First-principles data

NaCl-type tin monoselenide by LDA => V/N 25.6 Å³/atom; vs measured: volume = 27.27 Å³/atom (diffraction)